Simulation summary

## In6BP5As2 (I4mm)
DFT-PBEsol results
calculated bandgap energy: 0.00 eV

## tetragonal CdSnN2 (cadmium tin nitride) (P-4m2, No. 115), on the lattice of ZnSnN2
revPBE results
calculated bandgap energy: 0.00 eV

## rhombohedral GeSi3C3Sn (R3m, No. 160), +1% uniaxial strain along [1-100]
DFT-PBEsol results
calculated bandgap energy: 0.00 eV

## NbRuCoAl (P4mm), -1.6% biaxial strain in the (001) plane
DFT (LDA) results
calculated bandgap energy: 0.00 eV

## SnBi4Te7 (P-3m1)
HSE06@PBE results
remark: doubtful: the step to a band edge, which was taken from another method's bands, may not hold here
calculated bandgap energy: 0.56 eV

## orthorhombic CaPbZr2O6 (Pmm2, No. 25), at 2.5 GPa
HSE06@PBE results
calculated bandgap energy: 4.66 eV

## monoclinic Mg5CdO6 (Cm, No. 8)
DFT-HSE06 results
calculated bandgap energy: 3.70 eV

## tetragonal ordered CdSe0.5S0.5 (P-4m2, No. 115), +1.5% biaxial strain in the (001) plane, other dimensions held
HSEsol results
calculated bandgap energy: 1.49 eV

## TaNbO4 (P21/c)
DFT-r2SCAN results
calculated bandgap energy: 0.00 eV

## tetragonal MgCdGe2P4 (I-4, No. 82), -1.2% biaxial strain in the (001) plane
HSE06@PBE results
calculated bandgap energy: 2.24 eV

## diamond (carbon)
DFT-PBE results
calculated bandgap energy: 4.13 eV
observed: band gap = 5.5 eV (diamond, 298 K)

## A15 Nb3Ga
DFT-PBE results
calculated bandgap energy: 0.00 eV
observed: band gap = 0 eV (a metal, no gap)

## theta-alumina, +0.8% uniaxial strain along [010]
HSE06@PBE results
calculated bandgap energy: 6.66 eV
observed: unstrained Al2O3 (θ, C2/m): band gap = 7.4 eV

## LiHf5 (P-62m)
DFT-PBE results
calculated bandgap energy: 0.00 eV

## monoclinic Mo4S3Se4Te (Pm, No. 6), +0.5% uniaxial strain along [010]
HSE06@PBE results
calculated bandgap energy: 1.00 eV

## monoclinic ordered NiGe0.5Si0.5 (P21/m, No. 11), at 4 GPa
DFT-r2SCAN results
calculated bandgap energy: 0.00 eV

## rhombohedral PbSrF2I2 (R-3m, No. 166)
DFT-PBEsol results
calculated bandgap energy: 2.38 eV

## trigonal ordered WSe0.5Te1.5 (P3m1, No. 156), -0.8% biaxial strain in the (0001) plane
DFT (LDA) results
calculated bandgap energy: 0.72 eV

## trigonal Li2HfF6 (lithium hexafluorohafnate) (P-31m, No. 162)
DFT-PBE results
calculated bandgap energy: 7.57 eV

## monoclinic ordered RuGe0.25Si0.75 (Pm, No. 6)
DFT-PBE results
calculated bandgap energy: 0.00 eV

## BiSb5Se9, isolated sheet
PBE0@PBE results
calculated bandgap energy: 1.51 eV

## monoclinic Hf2VPtSi4 (Pm, No. 6), +2% uniaxial strain along [100]
DFT-r2SCAN results
calculated bandgap energy: 0.00 eV

## trigonal ordered Ge0.625Sn0.375 (P3m1, No. 156), -3.6% uniaxial strain along [0001]
r²SCAN+rVV10 results
calculated bandgap energy: 0.00 eV

## cubic barium zirconate, +2.4% uniaxial strain along [111], other dimensions held
DFT (LDA) results
calculated bandgap energy: 2.99 eV
observed: unstrained BaZrO3 (perovskite, Pm-3m): band gap = 5.0 eV (powder, optical spectroscopy)